First-principles data

Crystal, Space group, Theory, Average volume per atom [Å^3/atom], measured
LiInF4, #166, PBE+D3(BJ), 12, LiInF4 (Pbcn): volume 11.54 Å³/atom (diffraction)
ordered Zn0.75Hg0.25Te, #186, Stillinger-Weber (force field), 30, -